According to hybrid DFT (HSE06), BaCO₃ (barium carbonate) [Fm-3m] has a net magnetic moment of 0.00 μB/atom. At the r2SCAN with independent particles and HSE06's gap, at long wavelengths level, RbCd(CO₃)F [P-6c2] (gap: HSE06, wavelength: 589, thickness: 500) shows a long-wave refractive index by independent particles of 1.59 and a long-wave birefringence by independent particles of 0.109. According to DFT (PBEsol), Lu₁₀O₁₁(SeO₃)₄ [Aea2] has a theoretical band gap of 3.84 eV. According to DFT (r2SCAN), Li₂Sr [Fd-3m] has a volume of 33.1 Å³/atom. At the DFT (r2SCAN) level, LiTl₃F₆ [R-3m] shows a net magnetic moment of 0.00 μB/atom. At the optB86b-vdW level, In3SbSe3 [R3m] shows a formation energy of -0.26 eV/atom. At the DFT (PBEsol) level, YbPO4 [Cmcm] shows a PBEsol gap of the bands other than f, at the valence in the Hubbard-I limit of 4.7 eV. At the PBEsol, fully quasi-harmonic level, MgZn₃Te₄ [P-4m2] shows a mean linear thermal expansion at 300 K in the full quasi-harmonic approximation by PBEsol of 7.8 10⁻⁶/K. According to r2SCAN+U, LiLa₃Mn₂O₉ [P-3c1] has a largest atomic moment of 2.51 μB, a magnetisation of 0.00 T and a lead of parallel spins over the best other order of -16 meV per magnetic atom. According to hybrid DFT (HSE06), Tl3BO3 [P-62m] has a theoretical band gap of 1.78 eV. At the r2SCAN+rVV10 level, LiHoP₂S₆ [P-31c] shows a volume of 21.9 Å³/atom. According to DFT (r2SCAN), Fe₃Ir₃Ga₂ [P-4m2] has a volume of 13.3 Å³/atom. According to DFT (r2SCAN), La₈Sb₃I₈ [P-3m1] has a density of 5.16 g/cm³, an energy above competing phases of 57 meV/atom, a cohesive energy of 4.11 eV/atom and a states at Fermi level of 0.46 per eV per atom. According to r2SCAN+U, CsCoI₃ [Pm-3m] has a density of 5.07 g/cm³ and an energy above competing phases of 100 meV/atom. At the DFT (r2SCAN) level, NaHg4F5 [I4/mmm] shows a volume of 16.9 Å³/atom. At the DFT (r2SCAN) level, CsCuH2 [C2/c] shows a net magnetic moment of 0.00 μB/atom. According to diffusion Monte Carlo on cohesion (with LDA's fixed nodes, against r2SCAN+rVV10), IBr (iodine monobromide) [Cmcm] has a correction by diffusion Monte Carlo to the cohesive energy of -0.21 eV per atom. At the DFT (r2SCAN) level, GdFe₃B₂ [P6/mmm] shows a formation energy of -0.20 eV/atom. At the DFT (r2SCAN) level, EuNi₅As₃ [Cmcm] (remark: the magnetic order is undecided) shows a net magnetic moment of 0.00 μB/atom. As measured, EuNi5As3 (Cmcm) has a saturation moment per atom of 0.81 μB (orthorhombic LaCo5P3-type, in a saturating field, isothermal magnetisation). According to DFT (r2SCAN), Cs₂CO₃ (cesium carbonate) [P6₃/mmc] has a formation energy of -1.87 eV/atom. When Cs2CO3 (P21/c) is measured, the formation enthalpy is -274.2 kcal/mol (298 K). At the DFT (PBE) level, CsY₂Au₂ [I4/mmm] shows a formation energy of -0.33 eV/atom. At the r2SCAN+rVV10 level, NiTcCl₆ [R-3] shows a volume of 20.4 Å³/atom. According to DFT (r2SCAN), KMn₂As₂ [I4/mmm] has a formation energy of -0.62 eV/atom. According to hybrid DFT (HSE06), Tl3TaS4 [R32] has a theoretical band gap of 3.41 eV. Measurements on Tl3TaS4 (I-43m) find an optical gap of 2.6 eV (optical transmittance edge).